Simulation summary

| Formula | Symmetry | System | Method | Computed energy band gap [eV] | expt. |
|---|---|---|---|---|---|
| monoclinic Li₆ZnGeSi₂Te₂Se₈ | #4 | - | HSE06 | 2.69 | - |
| YMoN$_2$ | Pnma, #62 | - | r2SCAN | 0.00 | - |
| (CO2)3(BCl3) | P1 | - | HSE06 | 6.20 | - |
| MgCd$_2$Se$_3$ | Imm2, #44 | - | HSE06 | 2.16 | - |
| Si$_{15}$AsSe$_{16}$S$_{16}$ | P1, #1 | - | HSE06 | 0.90 | - |
| YBiO$_4$ | P42$_1$2, #90 | - | HSE06+D3 | 2.61 | - |
| Cd2NbSbO7 | P4122 | - | HSE06 | 3.63 | - |
| ordered CdSn$_{0.5}$Si$_{0.5}$P$_2$ | I$\bar{4}$, #82 | - | HSE06 | 1.96 | - |
| CaCuF$_4$ | I4/mcm, #140 | - | HSE06 | 5.62 | - |
| Ca$_3$GeO | Pnma, #62 | - | HSE06 | 0.65 | Ca3GeO (Imma): optical gap 0.8 eV (from a Tauc plot for a direct gap, at room temperature, by diffuse reflectance, on a pressed powder) |
| Nb$_5$O$_4$ | I4/m, #87 | - | PBEsol | 0.00 | - |
| NaAuSc6I12 | R-3 | - | HSE06 | 1.20 | - |
| K4Ta2Se9 | P21/c | - | r2SCAN | 1.73 | - |
| La4SnBiON | Pmn21 | - | r2SCAN | 0.22 | - |
| YPd4Cu6Au2 | Cm | - | r2SCAN | 0.00 | - |
| Ba$_8$Sr$_8$Ca$_7$GdBiMo$_7$O$_{48}$ | P1, #1 | - | r2SCAN | 2.65 | - |
| CsBaSr$_2$Mg$_7$Al$_9$N$_{16}$ | P1, #1 | - | DD-r2SCANH with spin-orbit coupling | 4.34 | - |
| ordered Cs$_2$Mg$_{0.5}$Cd$_{2.5}$TeS$_3$ | P2$_1$, #4 | start: r²SCAN | GW (G0W0 from r2SCAN) | 3.57 | - |
| Cs$_5$Rb$_{10}$Cu$_{15}$SbO$_4$(AsO$_4$)$_9$ | Cm, #8 | - | HSE06 | 3.25 | - |
| thorium germanate (ThGeO$_4$) | P2$_1$/c, #14 | - | HSE06 | 6.04 | - |
| Ni$_4$Zn$_5$As$_4$ | P$\bar{4}$3m, #215 | - | r2SCAN | 0.00 | - |
| BiPtSe | P2$_1$3, #198 | - | PBEsol | 0.00 | BiPtSe (pyrite type): band gap 0 eV (a metal, no gap) |
| GdBi15Te15Se16S | P1 | - | HSE06 | 0.47 | - |
| 10H-silicon carbide | P3m1, #156 | - | HSE06+D3 | 3.28 | SiC (α, P63mc): band gap 3.1 eV (0 K) |
| Ag$_2$BiBrClF$_3$ | P$\bar{1}$, #2 | - | an optimally tuned hybrid with spin-orbit coupling | 4.80 | - |
| La2Y68Th3Mo11O144 | P1 | - | r2SCAN | 2.21 | - |
| SrTiN$_2$ | P4/nmm, #129 | - | HSE06 | 1.96 | band gap 1.63 eV (polycrystal, optical absorption edge) |
| Li$_2$PbZn$_3$O$_6$ | P31m, #157 | - | DD-RSH-CAM with spin-orbit coupling | 3.42 | - |
| Hf$_3$Sn$_2$S$_8$ | Pbam, #55 | - | HSE06 | 1.39 | - |
| Cd2CoMnSi2O10 | P-1 | - | HSE06 | 1.90 | - |
| YCu$_2$ScTeSe$_3$ | P3m1, #156 | - | HSE06 | 1.32 | - |
| BaAg2SiTe4 | I222 | - | HSE06 with spin-orbit coupling | 0.60 | - |